| Formula | Symmetry | Case | Theory | Remark | Result | expt. |
|---|---|---|---|---|---|---|
| Al2Ge2O7 | C2/c | - | r2SCAN+rVV10 | - | bulk elastic modulus 121 GPa | - |
| Zr3TiN4 | R-3m | - | r2SCAN+rVV10 | metallic, and in good metals electrons carry most of the heat | electronic thermal conductivity at room temperature from the Wiedemann–Franz law (r2SCAN) 34.00 W/(m·K); mean sound velocity (Debye average) 5.43 km/s; maximum sound velocity over all directions 9.09 km/s; slowest speed of sound in any crystal direction 4.42 km/s; polycrystalline acoustic impedance 58.4 MRayl; Cahill's glass limit of the phonon thermal conductivity at room temperature 1.47 W/(m·K) | - |
| BaCd2O3 | Pmmn | - | HSE06 with spin-orbit coupling where it matters, at 300 K | - | HSE06 electron DOS mass 0.29 m_0 | - |
| Ag2CdSiS4 | I-42m | - | an optimally tuned hybrid with spin-orbit coupling | - | calculated band gap 2.55 eV | Ag2CdSiS4 (Pmn21): band gap = 2.56 eV (powder, diffuse reflectance) |
| Y2MoO5 | Pnma | - | DFT-r2SCAN | - | mass per unit volume 6.49 g/cm3; energy above the lowest-energy combination of other phases 111 meV/atom; energy of cohesion 6.67 eV atom⁻¹ | - |
| Rh3Si7 | Im-3m | (110) surface | DFT-r2SCAN | - | surface energy 1.41 J/m^2 | - |
| Ti3Ge | P42/n | no spin | DFT-r2SCAN | - | mass per unit volume 5.38 g/cm3; energy of cohesion 4.96 eV atom⁻¹; electronic density of states at the Fermi level N(E_F) 1.00 per eV per atom | - |
| Sm2Cu2Tl | Cmmm | - | DFT-r2SCAN | - | G 22 GPa; Young's modulus (Y) 60 GPa | - |
| hexagonal YInO3 | P63cm | - | DFT-r2SCAN | - | mass per unit volume 5.97 g/cm3; energy above the lowest-energy combination of other phases 4 meV/atom; energy of cohesion 5.87 eV atom⁻¹ | - |
| In5As3Se3 | Pmm2 | - | HSE06 with spin-orbit coupling where it matters, at 300 K | - | HSE06 density-of-states hole mass m_dh 1.67 m_0 | - |
| ZnAl2S4 | Fd-3m | - | G0W0 with spin-orbit coupling | - | calculated band gap 3.97 eV | band gap = 3.42 eV (spinel) |
| Mo2Ni6P3 | Pmmn | - | DFT-r2SCAN | - | E_f -0.48 eV atom⁻¹ | - |
| Ca23ZnZr4O32 | Amm2 | - | r2SCAN0 | - | average volume per atom 14.2 Å³ per atom | - |
| In2BiSe | R-3m | - | r2SCAN+rVV10 | - | bulk elastic modulus 55 GPa | - |
| perovskite BaUO3(001) | Pnma | - | r2SCAN+rVV10 | - | surface energy 0.88 J/m^2 | - |
| FeB-type YPt | - | - | DFT-r2SCAN | another defect is cheaper | formation energy of the most stable exchange antisite pair 5.69 eV | - |
| RbNaSe2O7 | P-1 | - | DD-r2SCANH with spin-orbit coupling | - | difference between the lowest direct and fundamental band gaps (E_dir − E_g) in DD-r2SCANH 0.04 eV | - |
| Cu3TaTe4 | I-42m | - | r2SCAN+rVV10 | - | average volume per atom 26.6 Å³ per atom | - |
| SrBi3Fe3TiO12(0001) | R3 | - | r2SCAN+U | - | surface energy 1.04 J/m^2 | - |
| orthorhombic CaTiO3 | - | - | DFT-HSE06 | - | HSE06 Fermi surface complexity factor for electrons 1.6; smallest principal electron effective mass (HSE06) 0.74 m_0; HSE06 electron effective mass along the heaviest direction 1.06 m_0; HSE06 minimum direct CB1–CB2 splitting near the CBM 0.03 eV; assured n-type complexity factor calculated with the HSE06 hybrid functional 1.6; assured electron DOS mass m_de calculated with the HSE06 hybrid functional 1.25 m_0 | - |
| GaAlAsP | I212121 | - | DFT-HSE06 | - | calculated smallest valence-to-conduction band separation at the same k-point 2.20 eV; calculated energy gap including spin-orbit interaction 2.07 eV | - |
| scheelite-type YAsO4 | I41/a | - | DFT-r2SCAN | - | G 77 GPa; Young's modulus (Y) 198 GPa | - |
| Ba5In2Al3Sn | P-6m2 | - | DFT-r2SCAN | - | magnetization M 0.00 Bohr magnetons per atom | - |
| LuWO4 | P2/c | - | r2SCAN+U | - | weight fraction released as O2 in the first step 3.8 % | - |